DFT results

compound & space group & system & method & remark & result & measured \\
\hline
TlInAl$_2$Br$_8$ & P$\bar{1}$, no. 2 & - & DFT (LDA) & doubtful: it includes the strain energy of another functional's geometry & mixing enthalpy with respect to C2/m TlAlBr$_4$ and C2/m InAlBr$_4$ 0.098 meV/atom & - \\
Pd$_2$Au$_3$ & C2/m, no. 12 & - & EAM (force field) & without LO-TO splitting & highest-frequency Γ mode without LO–TO splitting 156 1/cm & - \\
tetragonal WSi$_2$ & I4/mmm, no. 139 & Si$_\text{W}$[0], -3.6% biaxial strain in the (001) plane, 27-atom supercell & revTPSS & - & density of states within about 0.4 eV of the Fermi energy 0.241 states/eV per atom & - \\
C & - & Si substituting for C in a sheet, 1.85% Si & RPBE & doubtful & work function 4.14 eV & - \\
L21 Co$_2$MnGa & - & - & DFT-r2SCAN & - & net magnetic moment μ 1.08 Bohr magnetons per atom & saturation moment per atom 1.01 μB (cubic Heusler) \\
In$_2$AlN$_2$P & Cm, no. 8 & V$_\text{Al}$[0] (next to 1 N), 36-atom simulation cell & DFT-PBEsol & doubtful: the moment doesn't fit the electron count, so bands are partly filled on this k-mesh & cell spin magnetic moment 0.556 μB; largest on-site spin moment 0.260 μB & - \\
GeSb$_2$Se$_4$ & R3m, no. 160 & V$_\text{Se}$[0] (next to 6 Sb), 28-atom simulation cell & r2SCAN+rVV10 & - & calculated energy gap between occupied and unoccupied states 0.051 eV & - \\
zinc blende CdTe & - & Ga$_\text{Cd}$, 1 out of 16 & DFT-PBE & - & a-axis length 6.599 angstrom; mean dopant–neighbour distance over the 4 closest atoms 2.822 angstrom; per-atom volume change ΔV/V$_0$ 0.160 % & - \\
K$_2$SnO$_3$ & Pnma, no. 62 & V$_\text{O}$[0] (next to 1 Sn), 24-atom simulation cell & DFT-HSE06 & - & calculated largest E$_g$ near the Fermi energy 2.852 eV; calculated energy gap between occupied and unoccupied states 2.852 eV & - \\
NaBaPdH3 & P63/mmc & Ca substituting for Na, 1 in 6 & MACE-MPA-0 (machine-learned potential) & - & substitutional energy -0.91 eV & - \\
Al3GaN4 & Pm-3m & - & PBE+D3(BJ) & doubtful: it includes the strain energy of another functional's geometry & mixing enthalpy with respect to Fm$\bar{3}$m AlN and Fm$\bar{3}$m GaN 38.60 meV/atom & - \\
ordered TiS$_{1.5}$Se$_{0.5}$ & P3m1, no. 156 & - & r2SCAN+D3(BJ) & - & density of states within about 0.4 eV of the Fermi energy 0.166 states/eV per atom & - \\
IrNiCuAl3 & P4mm & (110) surface, 4.2 Å film & DFT-PBE & - & density of states within about 0.2 eV of the Fermi energy 0.501 states/eV per atom & - \\
ordered GeS$_{0.5}$Se$_{0.5}$ & Pmc2$_1$, no. 26 & ultrathin sheet, 2 ML & PBE0@PBE & - & calculated E$_g$^dir 2.476 eV & bulk GeS0.5Se0.5 (alloy, Pnma): smallest direct gap 1.38 eV (polarised absorption and photoreflectance) \\
Fe5Co4Ni & P4/mmm & - & DFT-PBEsol & - & net magnetic moment μ 2.13 Bohr magnetons per atom & Fe5Co4Ni (alloy, Im-3m): saturation moment per atom 2.126 μB (300 K, VSM saturation at room temperature) \\
TiTa$_2$NbO$_8$(010) surface & Imm2, no. 44 & film thickness 10.3 Å & DFT-PBEsol & - & surface energy σ 0.81 J m⁻² & - \\
MoSi2-type Ti$_2$Zn(001) surface & - & film thickness 21.4 Å & DFT-r2SCAN & - & work function 3.98 eV & - \\
Sc$_2$TaNbN$_4$ & P$\bar{6}$m2, no. 187 & - & DFT-PBEsol & doubtful: it includes the strain energy of another functional's geometry & enthalpy of formation -2.09 eV atom⁻¹ & - \\
SrAu$_2$Se$_4$ & I4$_1$/a, no. 88 & V$_\text{Au}$[0], relative to the pure elements, supercell of 28 atoms & PET-OMat-S (machine-learned potential) & - & E$_{form}$ 1.51 eV & - \\
Al$_2$In$_2$AsSb$_3$ & Amm2, no. 38 & - & PET-OMAD-S (machine-learned potential) & - & polycrystalline longitudinal elastic wave velocity v$_l$ 4.051 km s⁻¹; shear sound speed (polycrystalline) 2.187 km s⁻¹; Debye temperature from elastic constants 233.7 K & - \\
SiC$_7$ & P$\bar{4}$2m, no. 111 & V$_\text{Si}$[0], +0.8% biaxial (001) strain, 32-atom supercell, C-rich conditions & PW91 & doubtful: it includes the strain energy of another functional's geometry & E$_{form}$ 7.61 eV & - \\
ZnO & F-43m & (110) surface, 9.7 Å film & DFT (LDA) & doubtful: it includes the strain energy of another functional's geometry & surface energy σ 1.18 J m⁻² & - \\
In$_2$Sn & - & (001)-oriented slab, thickness ≈ 7 Å, indexed as {110} in the underlying tetragonal cell, Ga substituted for the outermost In & DFT-PBEsol & - & average nearest-neighbor distance ⟨d$_{NN}$⟩ 3.037 angstrom; thickness d from the bottommost to the topmost atom 4.234 angstrom; first-neighbor distance from a substitutional site to the film's host atoms 3.037 angstrom & - \\
Hf3WAl2C2 & P3m1 & neutral W interstitial, 32-atom cell & DFT-PBEsol & - & density of states within about 0.4 eV of the Fermi energy 0.419 states/eV per atom & - \\
Hg2Zn3S4Se & Imm2 & - & DFT-PBEsol & - & CBM effective mass 0.07 m_e & - \\
NaLiTaNbO$_6$ & R3, no. 146 & - & MACE-MPA-0+D3(BJ) (machine-learned potential) & - & volume per atom 11.5 A^3/atom & - \\
Sn2Si3Ge5 & C2 & - & DFT-PBE & - & calculated largest E$_g$ near the Fermi energy 0.518 eV; calculated energy gap between occupied and unoccupied states 0.518 eV & - \\
1T-SnSe$_2$ & P$\bar{3}$m1, no. 164 & ultrathin sheet, 3 ML & PBEsol+D3(BJ) & - & IP 5.93 eV & - \\
cubic BAs(110) surface & F$\bar{4}$3m, no. 216 & film thickness 15.3 Å & PBE+D3(BJ) & - & IP 5.07 eV & - \\
wurtzite ZnS(11$\bar{2}$0) surface & - & film thickness 7.6 Å & PBEsol+D3(BJ) & - & E$_{vac}$ − E$_{CBM}$ 3.50 eV & ZnS (phase not stated): electron affinity 3.9 eV (300 K) \\
Sc$_3$Pb(100) surface & I4/mmm, no. 139 & film thickness 6.5 Å & DFT-PBE & doubtful: it includes the strain energy of another functional's geometry & surface energy σ 1.07 J m⁻² & - \\
Sn$_2$S$_2$SeTe & P3m1, no. 156 & - & revPBE+D3(BJ) & - & density of states within about 0.4 eV of the Fermi energy 0.245 states/eV per atom & - \\